Calculated properties

| compound | space group | case | method | remark | result | observed |
|---|---|---|---|---|---|---|
| CsRbPb2Cl6 | P4/mmm | - | DFT (PBE) | doubtful: it includes the strain energy of another functional's geometry | ΔEf -1.55 eV per atom | - |
| NbTa4C5 | R-3m, #166 | +1% biaxial strain in the (0001) plane | DFT (LDA) | - | out-of-plane strain ε⊥ for the (0001) orientation -0.754 % | - |
| PdCo2Fe | P4mm, #99 | - | DFT (r2SCAN) | - | D(E) averaged from about 0.2 eV below to about 0.2 eV above EF 0.755 states/eV per atom; average band velocity magnitude at EF 3.517 10⁵ m/s; spin polarization around the Fermi energy -67.35 %; maximum local spin moment 3.281 μB | - |
| LaCsCl4 | R-3m, #166 | at 1.5 GPa | DFT (PBEsol) | - | lowest optical phonon frequency at Γ (imaginary shown as negative) 46.50 cm^-1 | - |
| AlB5P6 | P-62m, #189 | - | PBE+D3(BJ) | doubtful | D(E) averaged from about 0.4 eV below to about 0.4 eV above EF 0.062 states/eV per atom | - |
| YGaN2 | P3m1 | on the lattice of InGaN2 | DFT (PBE) | - | electron effective mass 0.18 m₀ | - |
| MoTiTa2C2 | P3m1, #156 | - | DFT (r2SCAN) | - | D(E) averaged from about 0.2 eV below to about 0.2 eV above EF 0.532 states/eV per atom | - |
| AgBSi | P6_3/mmc, #194 | at 5 GPa | DFT (PBEsol) | - | lattice parameter along the a axis 3.402 angstrom; unit-cell parameter c 7.895 angstrom; theoretical density 6.162 g/cm^3; average nearest-neighbour interatomic distance 2.237 angstrom; min. Si–1NN distance 1.964 angstrom; longest Si–neighbour distance in the first coordination sphere 1.964 angstrom | - |
| rock-salt yttrium antimonide | Fm-3m, #225 | at 6 GPa | DFT (PBEsol) | - | atomic volume 26.5 Å3/atom | YSb (Fm-3m) at ambient pressure: volume = 29.28 Å³/atom (diffraction) |
| calcium magnesium silicide (CaMgSi) | Pnma, #62 | - | DFT (r2SCAN) | without LO-TO splitting | highest phonon wavenumber at q = 0 (without LO–TO splitting) 301 cm^-1 | - |
| CsCl-type CsI | Pm-3m | at 4.5 GPa | HSE06@PBE | - | computed smallest valence-to-conduction band gap at the same k-point 4.743 eV | CsI (Pm-3m) at ambient pressure: band gap = 6.2 eV |
| CdB4Ga | Pmmm, #47 | - | DFT (PBEsol) | - | ΔEf 0.46 eV per atom | - |
| InNi3N | Pm-3m, #221 | - | AM05 | - | computed band gap 0.00 eV | - |
| PdCoCr2 | P4/mmm, #123 | - | DFT (PBE) | doubtful | theoretical density 9.187 g/cm^3; average nearest-neighbour interatomic distance 2.508 angstrom; lattice parameter along the a axis 2.554 angstrom; unit-cell parameter c 7.467 angstrom; average nearest-neighbor distance at the 13-coordinate Cr site 2.650 angstrom | - |
| AlN | P63/mmc | +1.5% uniaxial strain along [11-20], other dimensions held | DFT (PBEsol) | doubtful | electron effective mass 0.43 m₀ | - |
| Pb2HfTiO6 | P4mm | - | DFT (r2SCAN) | - | orientationally averaged effective hole mass (harmonic average) 0.551 m₀; structural energy difference relative to the Imm2 form -7.71 meV per atom | - |
| Ga3SbAs2 | P3m1 | - | DFT (LDA) | doubtful: it includes the strain energy of another functional's geometry | ΔEf -0.24 eV per atom | - |
| cubic cesium lead chloride | Pm-3m, #221 | +1.6% biaxial strain in the (111) plane, other dimensions held | GW (G₀W₀@PBE) | - | computed smallest valence-to-conduction band gap at the same k-point 3.337 eV | - |
| copper (Cu) | Fm-3m, #225 | - | DFT (PBEsol) | - | atomic volume 11.4 Å3/atom | volume = 11.50 Å³/atom (diffraction) |
| tetragonal perovskite lead titanate | - | - | DFT (PBE) | - | lattice parameter along the a axis 3.837 angstrom; unit-cell parameter c 4.752 angstrom; theoretical density 7.193 g/cm^3; average nearest-neighbour interatomic distance 1.990 angstrom; min. NN distance for Pb 2.487 angstrom | a = 3.904, c = 4.15 Å (tetragonal perovskite, 298 K), density = 7.78 g/cm³ (ceramic) |
| O2-lithium cobalt oxide | P6_3mc, #186 | - | DFT (PBEsol) | - | atomic volume 8.0 Å3/atom | LiCoO2 (R-3m): volume = 8.04 Å³/atom (298 K, diffraction) |
| Bi2MnSr | P4/nmm, #129 | - | DFT (PBEsol) | - | computed band gap 0.00 eV | - |
| rock-salt titanium nitride | - | +1.5% biaxial strain in the (110) plane | PET-OMat-S (machine-learned potential) | - | lowest optical phonon frequency at Γ (imaginary shown as negative) 450.0 cm^-1 | - |
| AlScLa2O6 | I4/m, #87 | +3% biaxial strain in the (001) plane, other dimensions held | DFT (PBEsol) | - | computed smallest valence-to-conduction band gap at the same k-point 3.636 eV | - |